With DFT-r2SCAN, we obtain for ordered HfTiHgAl0.5Ga0.5 in Pmm2, orthorhombic an electronic DOS in a window of about ±0.4 eV centered on the Fermi energy of 0.792 states/eV per atom. Calculations on P in Pa-3, cubic (at 6 GPa) with r2SCAN+D3(BJ) (remark: doubtful) yield an electronic DOS in a window of about ±0.4 eV centered on the Fermi energy of 0.303 states/eV per atom. With DFT (LDA), we obtain for Nb2WVO8 in Cmmm, orthorhombic (remark: not the ground state) an electronic DOS in a window of about ±0.4 eV centered on the Fermi energy of 0.554 states/eV per atom, a spin polarisation in the vicinity of the Fermi level of 16.37 % and a maximum local spin moment of 1.435 μB. When Sr2CoO3Cl (P4/nmm) is measured, the ordered moment is 2.82 μB (for Co, at 3 K, by neutron diffraction, on a powder). Calculations on Sr2CoO3Cl in P4/nmm, tetragonal (↑↓↑↓ spin stacking of (100) planes) with HISS yield an electronic DOS in a window of about ±0.4 eV centered on the Fermi energy of 0.184 states/eV per atom, a spin polarisation in the vicinity of the Fermi level of 26.75 % and a maximum local spin moment of 1.923 μB. Calculations on NbSi2C3 in P3m1, trigonal (at 6 GPa) with DFT (LDA) yield an electronic DOS in a window of about ±0.4 eV centered on the Fermi energy of 0.236 states/eV per atom. With DFT-PBEsol, we obtain for MgTiRh4Zn2 in P4/mmm (P4/mmm order with 67% unlike pairs) an electronic DOS in a window of about ±0.4 eV centered on the Fermi energy of 0.421 states/eV per atom and a relative energy vs. the P4/mmm ordering with 100% heteroatomic pairs of -0.251 meV/atom. With rev-vdW-DF2, we obtain for CdSn2S3 in Cmmm, orthorhombic an electronic DOS in a window of about ±0.4 eV centered on the Fermi energy of 0.147 states/eV per atom and an energy relative to the I4/mmm ordering of 8.320 meV/atom. Calculations on Zr2MnCu in Immm, orthorhombic (+3% isotropic strain within the (001) plane) with optB88-vdW yield an electronic DOS in a window of about ±0.4 eV centered on the Fermi energy of 0.944 states/eV per atom. With r2SCAN+rVV10, we obtain for Ba3FeTa2O9 in P-3m1, trigonal (-3% isotropic strain within the (0001) plane) (remark: doubtful: the run may have ended in a false, metastable or unconverged electronic or spin state) an electronic DOS in a window of about ±0.4 eV centered on the Fermi energy of 0.160 states/eV per atom and a spin polarisation in the vicinity of the Fermi level of -99.88 %. With DFT-r2SCAN, we obtain for HfNb3In2 in P1 (-3% biaxial strain in the (001) plane, other dimensions held) an electronic DOS in a window of about ±0.4 eV centered on the Fermi energy of 0.680 states/eV per atom, a total energy per atom referenced to zero strain of 36.64 meV/atom and a mean in-plane stress (negative in compression) of -10.74 GPa. Calculations on Lu6TaO12 in R-3, rhombohedral with DFT-r2SCAN yield an electronic DOS in a window of about ±0.4 eV centered on the Fermi energy of 0.480 states/eV per atom. With DFT-PBEsol, we obtain for HfPdFeGa in I-4m2, tetragonal an electronic DOS in a window of about ±0.4 eV centered on the Fermi energy of 0.586 states/eV per atom, a GH of 53.04 GPa, a VRH-averaged elastic modulus E of 144.0 GPa, a maximum local spin moment of 1.371 μB, a νH of 0.358 and an aggregate compressional wave velocity VP of 4.545 km s⁻¹. Calculations on Co2Au10InSn3 in Cm, monoclinic (non-spin-polarized) with DFT-PBEsol yield an electronic DOS in a window of about ±0.4 eV centered on the Fermi energy of 0.593 states/eV per atom and an E − E(FM start) of 34.49 meV per Co atom. Calculations on Ti2TaMoS8 in Pmm2, orthorhombic with rev-vdW-DF2 yield an electronic DOS in a window of about ±0.4 eV centered on the Fermi energy of 0.477 states/eV per atom. Calculations on WTa3Te8 in P-6m2 (at 2 GPa) with DFT-HSE06 yield an electronic DOS in a window of about ±0.4 eV centered on the Fermi energy of 0.427 states/eV per atom. With MS0, we obtain for CrRh2In in I4/mmm an electronic DOS in a window of about ±0.4 eV centered on the Fermi energy of 0.545 states/eV per atom and a maximum local spin moment of 2.720 μB. With DFT-PBEsol, we obtain for MgCoNi3O8 in R-3m (+3% biaxial strain in the (11-20) plane, other dimensions held) an electronic DOS in a window of about ±0.4 eV centered on the Fermi energy of 0.697 states/eV per atom, a total energy per atom referenced to zero strain of 13.42 meV/atom and a mean in-plane stress (negative in compression) of 6.715 GPa. With DFT (LDA), we obtain for NiWSe4 in P2/c, monoclinic (ε_[100] = -0.75%, uniaxial) an electronic DOS in a window of about ±0.4 eV centered on the Fermi energy of 0.667 states/eV per atom. With DFT-r2SCAN, we obtain for Ru2Ir9Co in P4/mmm, tetragonal (-1.2% isotropic strain within the (001) plane) an electronic DOS in a window of about ±0.4 eV centered on the Fermi energy of 0.868 states/eV per atom and a spin polarisation in the vicinity of the Fermi level of -4.62 %. With DFT-PBEsol, we obtain for WCu3Al2 in P63/mmc, hexagonal an electronic DOS in a window of about ±0.4 eV centered on the Fermi energy of 0.464 states/eV per atom, a GH of 60.19 GPa, a VRH-averaged elastic modulus E of 161.2 GPa, an elastic tensor component C11 of 268.8 GPa, an elastic tensor component C12 of 137.2 GPa and an elastic tensor component C13 of 100.8 GPa. Calculations on TaW3S4Se4 in Imm2, orthorhombic (-2.4% biaxial strain in (010), no Poisson relaxation) with GFN1-xTB (tight binding) yield an electronic DOS in a window of about ±0.4 eV centered on the Fermi energy of 0.460 states/eV per atom. Calculations on ScAu4As2 in P42/mnm, tetragonal with HSE12s yield an electronic DOS in a window of about ±0.4 eV centered on the Fermi energy of 0.260 states/eV per atom. Calculations on Mn5Ga2Ge in I-4m2, tetragonal (-2% isotropic strain within the (001) plane) with DFT-r2SCAN (remark: not the ground state) yield an electronic DOS in a window of about ±0.4 eV centered on the Fermi energy of 0.676 states/eV per atom, a maximum local spin moment of 3.821 μB, a total energy per atom referenced to zero strain of 4.525 meV/atom and a mean in-plane stress (negative in compression) of -2.679 GPa. With DFT-PBEsol, we obtain for Mn3Co2PtIr2 in Fmm2, orthorhombic (remark: not the ground state) an electronic DOS in a window of about ±0.4 eV centered on the Fermi energy of 1.116 states/eV per atom and a maximum local spin moment of 2.595 μB.